compound & space group & case & functional & remark & result & observed \\
\hline
MoPtS4 & P2/m & - & rev-vdW-DF2 & - & crystal density 6.251 g/cm3; avg. NN distance r_NN 2.415 Å; a-axis length 5.245 Å; length of lattice vector b 3.405 Å; c-axis length 6.237 Å; β angle of the conventional unit cell 91.14 ° & - \\
RbK5Br6 & C2/m & on the lattice of RbK5Cl6 & PBE0 & - & computed direct band gap 6.851 eV & - \\
LiCa3MgB3N6 & R-3m & +3.6% biaxial strain in the (0001) plane & SevenNet-l3i5+D3(BJ) (machine-learned potential) & - & strain energy 16.34 meV/atom; mean biaxial stress (tension positive) 5.804 GPa & - \\
MgZn2O3 & Cm & Cm order with 44% unlike pairs & PBEsol & - & formation energy from the elements -1.90 eV per atom & - \\
RhCo4Ag & P-6 & - & PBE & - & a-axis length 4.590 Å; c-axis length 4.187 Å; crystal density 9.706 g/cm3; avg. NN distance r_NN 2.544 Å; shortest bond length from Rh to its first coordination sphere 2.575 Å; largest Rh–ligand distance in the first coordination shell 2.650 Å & - \\
Zn6SSe3Te2 & P3m1 & at 1.5 GPa & optB88-vdW & - & volume 24.0 Å³ per atom & - \\
1T-platinum diselenide & - & - & rev-vdW-DF2 & - & volume 20.6 Å³ per atom & volume = 20.18 Å³/atom (diffraction) \\
Fe2CoPt & Amm2 & - & r2SCAN & - & average DOS within approximately ±0.4 eV of the Fermi level 0.801 states/eV per atom; near-E_F spin polarization -67.70 %; largest atomic spin magnetic moment 3.160 Bohr magnetons & - \\
InGaAl2N4 & Pm & +2.25% biaxial strain in the (010) plane & PBE & - & harmonic average of the effective mass of holes over crystal directions 0.488 mₑ & - \\
ZnZrBr6 & R-3 & - & PBE & - & m_e* 0.91 mₑ & - \\
GaInO3 & P63/mmc & on the lattice of ScInO3 & MACE-MPA-0 (machine-learned potential) & without LO-TO splitting & highest Γ-point phonon frequency 526 cm-1 & - \\
hcp palladium & - & - & PW91 & - & transverse wave speed c_T in a polycrystalline solid 1.834 km s⁻¹; θ_D from elastic constants 248.4 K & Pd (Fm-3m): transverse speed of sound = 1.958 km/s (298 K, quasi-isotropic), Debye temperature = 275 K (from elastic constants, elastic constants extrapolated to 0 K) \\
MoSeTe & P-6m2 & -3% biaxial strain in the (0001) plane & r²SCAN+D3(BJ) & without LO-TO splitting & highest Γ-point phonon frequency 353 cm-1 & - \\
VMoSSeTe2 & P3m1 & at 1.5 GPa & PBE+D3(BJ) & - & net magnetization 0.13 μ_B/atom & - \\
MnFe2Ni9 & P-3m1 & +0.75% uniaxial strain along [1-100] & MEAM (force field) & - & strain energy 0.433 meV/atom; stress along the uniaxial loading direction (positive for tension) 1.637 GPa & - \\
iron(II) chloride & C2/m & on the lattice of MnCl2 & revPBE & doubtful & average DOS within approximately ±0.4 eV of the Fermi level 0.870 states/eV per atom & - \\